DFT results

Q: What does SCAN give for IrGa in Pnma (remark: doubtful: it includes the strain energy of another functional's geometry)?
A: The formation energy is -0.30 eV/atom.
Measurements on IrGa (Pm-3m) find a formation enthalpy of -86.6 kJ/mol, or -0.4488 eV/atom (298 K, direct synthesis calorimetry).

Q: What does DFT-HSE06 give for Ti5ZnTl2 in I4/mmm (remark: doubtful: it includes the strain energy of another functional's geometry)?
A: The formation energy is 0.04 eV/atom.

Task: estimate the DFT-PBEsol result for Mn3Co5 in Pmm2.
Answer: formation energy -0.02 eV/atom

Q: What does PET-OMat-S (machine-learned potential) give for Ni5PbAs in P4/mmm?
A: The formation energy is -0.03 eV/atom.

Q: What does r²SCAN+D3(BJ) give for TaSn4S7Se3 in P3m1?
A: The formation energy is -0.62 eV/atom.

Q: What does DFT (LDA) give for NbRe2S4Se2 in P3m1 (remark: doubtful: it includes the strain energy of another functional's geometry)?
A: The formation energy is -0.57 eV/atom.

Q: What does r²SCAN+rVV10 give for Zr2SnSe6 in P-31m?
A: The formation energy is -1.14 eV/atom.

Task: estimate the PET-OMat-S (machine-learned potential) result for TaIr3 in Pmmn.
Answer: formation energy -0.59 eV/atom

Q: What does r²SCAN+D3(BJ) give for C20H12Cl2N4O4 in Cc?
A: The formation energy is -0.18 eV/atom.

Q: What does DFT-PBEsol give for BaTi2O5 in C2/m?
A: The formation energy is -3.23 eV/atom.

Q: What does MS2 give for Ca2HgO2Br2 in C2/m (remark: doubtful: it includes the strain energy of another functional's geometry)?
A: The formation energy is -2.04 eV/atom.

Task: estimate the DFT-r2SCAN result for Co3Pt in P-6m2 (remark: doubtful: it includes the strain energy of another functional's geometry).
Answer: formation energy 0.00 eV/atom